[r2SCAN+rVV10] C2H2ClN3 (space group Pca21): energy spacing of the two uppermost valence bands = 0.00 eV
[r²SCAN] SrRhPdSi2 (space group I-4m2): interband ε_2 at 0.5 eV = 71, interband ε_2 at 0.75 eV = 45, interband ε_2 at 1 eV = 26, interband ε_2 at 1.25 eV = 17, interband ε_2 at 1.5 eV = 13, interband ε_2 at 2 eV = 9.3
[HSE06] GeS (space group Pmma): theoretical minimum direct energy gap = 0.80 eV, theoretical energy gap including spin-orbit interaction = 0.63 eV, theoretical E_g^dir (with SOC) = 0.80 eV; vs observed: GeS (Pnma): smallest direct gap 1.6 eV (single crystal, room-temperature absorption), band gap 1.6 eV
[r²SCAN] YMgSe2 (space group R3m): average Bader volume per Y atom = 19.0 Å^3, average Bader volume per Mg atom = 6.0 Å^3, average Bader volume per Se atom = 32.7 Å^3
[r2SCAN+U+rVV10] C2H7MnO8P (space group P21/c): V_zz at the Mn nucleus = -3.25 ×10²¹ V/m², asymmetry parameter of the electric field gradient at Mn = 0.15, size of the Mn NMR quadrupolar coupling C_Q = 26.0 MHz, highest Mn NQR frequency = 7.76 MHz, V_zz at the P nucleus = 2.86 ×10²¹ V/m², asymmetry parameter of the electric field gradient at P = 0.67
[r²SCAN] Sc3Zn9Ga2 (space group Immm): V_zz at the Ga nucleus = -5.24 ×10²¹ V/m², asymmetry parameter of the electric field gradient at Ga = 0.21, size of the Ga NMR quadrupolar coupling C_Q = 21.7 MHz, highest Ga NQR frequency = 10.9 MHz
[r²SCAN] Sr2NiZn2 (space group C2/m): optical dielectric constant (real part, 633 nm) = -7.1, ε″(633 nm) = 14
[r²SCAN] HfNi2Ir (space group P4/mmm): nearest-neighbour bond length d(Hf–Ir) = 2.68 Å, shortest Ni–Ni distance = 2.68 Å
[r²SCAN] ordered KSr0.5Ca0.5F3 (space group P21/c): average Bader volume per K atom = 20.0 Å^3, average Bader volume per Sr atom = 16.9 Å^3, average Bader volume per Ca atom = 11.6 Å^3, average Bader volume per F atom = 18.1 Å^3
[r²SCAN] Zn7Ga4Al (space group P-3m1): Zn 3d PDOS per atom integrated over occupied states = 10, occupied Zn 3d band center relative to the Fermi level = -7.93 eV, Ga 4s PDOS per atom integrated over occupied states = 1.4, occupied Ga 4s band center relative to the Fermi level = -6.07 eV, Ga 4p PDOS per atom integrated over occupied states = 2.6, occupied Ga 4p band center relative to the Fermi level = -4.49 eV
[r²SCAN] HfNbMo4 (space group F-43m): shortest Mo–Mo distance = 2.64 Å, nearest-neighbour bond length d(Hf–Mo) = 3.11 Å, nearest-neighbour bond length d(Nb–Mo) = 3.11 Å
[r²SCAN] Ca2ScSbO6 (space group C2/m): compression modulus = 165 GPa
[r²SCAN] FeCo3 (space group Immm): Fe 3d PDOS per atom integrated over occupied states = 6.7, occupied Fe 3d band center relative to the Fermi level = -3.41 eV, Co 3d PDOS per atom integrated over occupied states = 7.7, occupied Co 3d band center relative to the Fermi level = -3.20 eV
[r²SCAN] Ca3Ni8Zn (space group R3m): V_zz at the Zn nucleus = -0.33 ×10²¹ V/m², asymmetry parameter of the electric field gradient at Zn = 0.00, size of the Zn NMR quadrupolar coupling C_Q = 0.971 MHz, highest Zn NQR frequency = 0.291 MHz
[r²SCAN] VWAl (space group Cmcm): DOS(E_F) (with SOC) = 0.36 per eV per atom, cohesive energy including spin-orbit coupling = 5.41 eV/atom
[r²SCAN] Sr3In2GeSi (space group Imm2): orbital-resolved DOS at E_F for Sr 4d (eV⁻¹ per Sr atom) = 0.31, orbital-resolved DOS at E_F for In 5s (eV⁻¹ per In atom) = 0.033, orbital-resolved DOS at E_F for In 5p (eV⁻¹ per In atom) = 0.22, orbital-resolved DOS at E_F for Ge 4s (eV⁻¹ per Ge atom) = 0.002, orbital-resolved DOS at E_F for Ge 4p (eV⁻¹ per Ge atom) = 0.16, orbital-resolved DOS at E_F for Si 3p (eV⁻¹ per Si atom) = 0.16
[r²SCAN] La3Ni8Sn (space group R3m): shear modulus = 29.4 GPa, Young's modulus of elasticity = 81.1 GPa, Poisson ratio = 0.38, density = 8.84 g/cm^3, bulk modulus under hydrostatic loading = 114 GPa, universal anisotropy index (5G_V/G_R + K_V/K_R − 6) = 0.28
[r²SCAN] LaY2InN (space group P4/mmm): plasma energy ħω_p = 3.02 eV, RMS Fermi velocity = 4.51 ×10⁵ m/s, product of resistivity and mean free path = 24.4 ×10⁻¹⁶ Ω m², ω_p,min = 2.97 eV, ω_p,max = 3.04 eV, ρλ product along the best axis = 23.9 ×10⁻¹⁶ Ω m²
[r²SCAN] WFeRuIr (space group Pmmm): Ir 5d PDOS per atom integrated over occupied states = 7.9, occupied Ir 5d band center relative to the Fermi level = -3.83 eV
[r2SCAN shifted to the HSE06 gap] Bi4Ti3O12 (space group C2/m): direct-transition absorption onset at α = 1 × 10⁴ cm⁻¹ = 4.05 eV, theoretical absorption onset relative to the band gap = 0.77 eV, direct-transition absorption onset at α = 10 × 10⁴ cm⁻¹ = 4.76 eV, direct absorption coefficient at 589 nm = 0.00 per μm, ideal solar conversion efficiency of a 0.5 micron thick PV cell without phonon-assisted absorption = 0.0 %
[r²SCAN] La6MgCo2 (space group C2/m): volume = 29.0 Å3/atom
[r²SCAN] RaPa2N4 (space group Fd-3m): E_above_hull = 0.0 meV atom⁻¹, atomisation energy per atom = 6.44 eV/atom, density = 9.19 g/cm^3, formation energy with SOC = -1.696 eV/atom
[r²SCAN] Ra2PtCmO6 (space group Fm-3m): formation energy with SOC = -2.377 eV/atom, DOS(E_F) (with SOC) = 0.87 per eV per atom
[HSE06] Cu3Fe4V6O24 (space group P1): maximum absolute local magnetic moment on Fe (atomic-sphere integration) = 3.97 μ_B, maximum absolute local magnetic moment on Cu (atomic-sphere integration) = 0.76 μ_B, maximum absolute local magnetic moment on O (atomic-sphere integration) = 0.12 μ_B